DFT results

monoclinic Bi₃SbTe₆ [#6], two-dimensional crystal, 1 layer; PBEsol+D3(BJ); E_vac − E_VBM: 5.25 eV
hexagonal CoW(11-20) surface [#187], 5.4 Å film; DFT-PBEsol; work function φ: 4.32 eV
cubic Sn₂Ag₂Au₃Cu [#224]; PET-OMat-S (machine-learned potential); formation energy per atom: -0.02 eV per atom
SnS2 [I-42d], (110) surface, 9.5 Å film; DFT-PBE; conduction band minimum below the vacuum level: 4.72 eV [measured: SnS2 (P-3m1): electron affinity = 4.24 eV]
trigonal Zn₃Hg₃S₅Se [#156], point defect In_Zn (site 3 of 3), 1 in 9; SevenNet-l3i5 (machine-learned potential); energy of substitution: 0.41 eV
rock salt NbC(110) surface [#225], 12.6 Å film; RPBE; electronic density of states near the Fermi level (within about 0.2 eV): 0.442 states/eV per atom
orthorhombic ZrHf₃N₄ [#47], point defect C_N (site 1 of 3), 6.25% C; optB88-vdW; electronic density of states near the Fermi level (within about 0.4 eV): 0.289 states/eV per atom
trigonal SnP [#164]; rev-vdW-DF2; electronic density of states near the Fermi level (within about 0.4 eV): 0.217 states/eV per atom
Rb2Mg2SbBi [P4mm], Ag substituting for Mg, 1 in 8; DFT-PBE; cell length a: 4.934 Å; length of lattice vector c: 8.787 Å; average distance from the dopant site to its 4 nearest neighbors: 3.017 Å; ΔV/V (per-atom volumes): -0.674 %
Si2GeSn [P3m1], (11-20) surface, 4.1 Å film, hydrogen-capped; DFT-r2SCAN; surface energy referenced to the bulk and molecular H₂: 0.208 J m⁻²
rock salt ZrN [#225]; DFT-PBEsol; electronic density of states near the Fermi level (within about 0.2 eV): 0.335 states/eV per atom; Fermi-surface average of v_F: 10.17 10⁵ m/s
hexagonal AuK₅As₂ [#194]; DFT-PBEsol; atomic volume: 33.5 A^3/atom [measured: volume = 34.15 Å³/atom (diffraction)]
hexagonal TaC [#186], neutral point defect V_C (site 2 of 2), 32-atom cell, Ta-rich; PET-OMat-S (machine-learned potential); formation energy: 0.93 eV
rutile NiF₂ [#136], neutral point defect Fᵢ, 24-atom cell; DFT-PBE (remark: doubtful); net magnetic moment of the simulation cell (spin only): 0.124 μB; largest local magnetic moment (spin contribution): 1.749 μB
orthorhombic NbTa(010) surface [#65], 18.5 Å film; PET-MAD-S 1.6 (machine-learned potential); γ_surf: 2.31 J m⁻²
PtSnSe₃S, two-dimensional crystal; DFT-PBEsol; conduction band minimum below the vacuum level: 4.73 eV
willemite-II Si3N4 [I-43d], C substituting for N, 1 in 16; DFT-PBE; theoretical width of the largest electronic gap close to E_F: 2.401 eV; theoretical energy separation between the highest filled and lowest empty states: 0.890 eV [measured: undoped Si3N4 (amorphous): band gap = 5.0 eV (approximate value)]
GeS [R3m], (11-20) surface, 22.6 Å film; LAK (remark: doubtful: it includes the strain energy of another functional's geometry); γ_surf: -0.11 J m⁻²
B1 HfN(001) surface, 11.2 Å film; PET-OMat-S (machine-learned potential); γ_surf: 1.15 J m⁻²
orthorhombic AuLa(010) surface [#63], 5.7 Å film; revPBE; γ_surf: 0.83 J m⁻²
trigonal GaInN₂(11-20) surface [#156], 5.0 Å film; HSE06@PBE; theoretical band gap: 1.63 eV [measured: In0.5Ga0.5N (alloy, wurtzite, P63mc): band gap = 1.75 eV (film, 295 K, optical absorption)]
MoSi2-type Hf2Cu [I4/mmm], (001) surface, 22.0 Å film; PET-OMAD-S (machine-learned potential); γ_surf: 2.28 J m⁻²
MoW₄, (100) slab, about 13 Å thick ({211} on the underlying cubic axes), with Nb for the outermost W; DFT-PBE; electronic density of states near the Fermi level (within about 0.2 eV): 0.692 states/eV per atom
A15 Nb3Ge [Pm-3n], As substituting for Ge, 1 in 8; DFT-r2SCAN; cell length a: 5.142 Å; average distance from the dopant site to its 12 nearest neighbors: 2.867 Å; ΔV/V (per-atom volumes): -0.147 %